DFT results

Crystal  Symmetry  Case  measured  Method  Remark  Highest phonon wavenumber at q = 0 (without LO–TO splitting) [cm^-1]
rocksalt MgS  Fm3̄m, no. 225  -  highest zone-centre phonon = 240 cm⁻¹ (infrared spectroscopy)  PET-OMAD-S (machine-learned potential)  without LO-TO splitting  250
TiPtS₄  P2/m, no. 10  -  -  PBE+D3(BJ)  without LO-TO splitting  342
InGa₂Al₃P₆  P31m, no. 157  -  -  PET-MAD-S 1.6 (machine-learned potential)  without LO-TO splitting  420
HfZr2N3  P-3m1  -  -  PET-OMAD-S (machine-learned potential)  without LO-TO splitting  551
Ba₃SnTa₂O₉  P6₃/mmc, no. 194  -  -  MACE-MPA-0 (machine-learned potential)  without LO-TO splitting  793
SnS₂  -  two-dimensional structure  -  DFT (PBEsol)  without LO-TO splitting  357
ReSTe  P6̄m2, no. 187  -  -  PBE+D3(BJ)  without LO-TO splitting  367
Na3As-type Na₃Sb  -  -0.75% biaxial strain in the (0001) plane  -  PET-OMAD-S (machine-learned potential)  without LO-TO splitting  198
Pb₂MgSe₂Te  P3̄m1, no. 164  +2.4% uniaxial strain along [0001]  -  PET-MAD-S 1.6 (machine-learned potential)  without LO-TO splitting  220
WMoSe₄  P6̄m2, no. 187  -  -  PET-OMat-S+D3(BJ) (machine-learned potential)  without LO-TO splitting  347
Pb₃Ta₂O₈  C2, no. 5  -  -  PET-OMAD-S (machine-learned potential)  without LO-TO splitting  819
PbAuOF  P4/nmm, no. 129  -  -  SevenNet-l3i5 (machine-learned potential)  without LO-TO splitting  340
HfZr₃O₈  Pmm2, no. 25  +2% biaxial strain in the (010) plane  -  PET-OMat-S (machine-learned potential)  without LO-TO splitting  690
GaSe  -  two-dimensional structure  -  DFT (PBEsol)  without LO-TO splitting  306
Cs₂SnPbCl₆  P4/mmm, no. 123  -  -  DFT-LDA  without LO-TO splitting  259
GeSi5  Imm2  -  -  DFT (PBEsol)  without LO-TO splitting  499
CaMgGe  F4̄3m, no. 216  -3% biaxial strain in the (111) plane, other dimensions held  -  DFT (PBEsol)  without LO-TO splitting  246
PbSnSSe  Pmm2, no. 25  -  -  DFT-LDA  without LO-TO splitting  143
L21 Ni₂ZnGe  -  at 1.5 GPa  -  DFT (PBEsol)  without LO-TO splitting  225
wurtzite CdTe  P63mc  +3% biaxial strain in the (0001) plane  unstrained CdTe (F-43m): highest zone-centre phonon = 141 cm⁻¹ (Raman scattering)  PET-OMat-S (machine-learned potential)  without LO-TO splitting  131
Cs₂SnI₆ double perovskite  -  +1% uniaxial strain along [001]  -  DFT-LDA  without LO-TO splitting  164
AlCu  Pmmn, no. 59  +2.4% biaxial strain in the (010) plane  -  EAM (force field)  doubtful: it relaxed to a cell whose proportions differ from the given one's by over 8%; without LO-TO splitting  276
L12 NbCo3  Pm-3m  -  -  PET-OMAD-S (machine-learned potential)  without LO-TO splitting  255
GeSSe  -  two-dimensional structure  -  CHGNet 0.3.0 (machine-learned potential)  without LO-TO splitting  318